First-principles data

r2SCAN+rVV10 gives La2YAlTe6 (Cmc21) a volume of 35 Å³/atom. HSE06 hybrid DFT predicts that YN (P63/mmc) has a volume of 17 Å³/atom. Experiment gives YN (Fm-3m) a volume of 14.65 Å³/atom (diffraction). r2SCAN meta-GGA predicts that Be3CoS4 (I-42m) has a volume of 15 Å³/atom. r2SCAN+U gives SrBiFeTiO6 (R3) a volume of 12 Å³/atom. HSE06 hybrid DFT gives KNa2P9 (P1) a volume of 26 Å³/atom. r2SCAN meta-GGA predicts that Cu2Re3O9 (P6/mmm) has a volume of 13 Å³/atom. r2SCAN+rVV10 gives MgSc3NOF12 (R3m) a volume of 17 Å³/atom. r2SCAN meta-GGA predicts that SmY2Ta3O12 (P2/c) has a volume of 12 Å³/atom. r2SCAN meta-GGA gives MgAl3GeN5 (Pmn21) a volume of 11 Å³/atom. HSE06 hybrid DFT gives LaBiO2Se (Cmcm) a volume of 19 Å³/atom. r2SCAN meta-GGA predicts that Sc2Pt2GeTe (I-42d) has a volume of 21 Å³/atom. r2SCAN+rVV10 gives K2Na2ZnAs2 (R-3m) a volume of 31 Å³/atom. r2SCAN+rVV10 predicts that Nb2O3F3 (R-3m) has a volume of 16 Å³/atom. HSE06 hybrid DFT gives CuGaSi2As4 (I-42m) a volume of 21 Å³/atom. HSE06 hybrid DFT gives LiGaSi7P2 (P3m1) a volume of 20 Å³/atom. r2SCAN meta-GGA predicts that Y3SbO3 (Pnma) has a volume of 19 Å³/atom. r2SCAN+rVV10 gives Y4PtS2 (Cmcm) a volume of 24 Å³/atom. GGA-PBEsol predicts that LiMg4Pd4GeSb3 (R3m) has a volume of 19 Å³/atom. r2SCAN+rVV10 predicts that Po3Se4 (P-1) has a volume of 30 Å³/atom. r2SCAN meta-GGA gives BaInBrF (Cmcm) a volume of 28 Å³/atom. HSE06 hybrid DFT gives TlBa2NbO6 (R-3m) a volume of 16 Å³/atom. HSE06 hybrid DFT predicts that BP (P63mc) has a volume of 12 Å³/atom. In the lab, BP (F-43m) shows a volume of 11.68 Å³/atom (diffraction). r2SCAN meta-GGA gives Cu2SiO3 (Cmc21) a volume of 12 Å³/atom. r2SCAN+D4 predicts that TmY2O3BrCl2 (P-3m1) has a volume of 20 Å³/atom.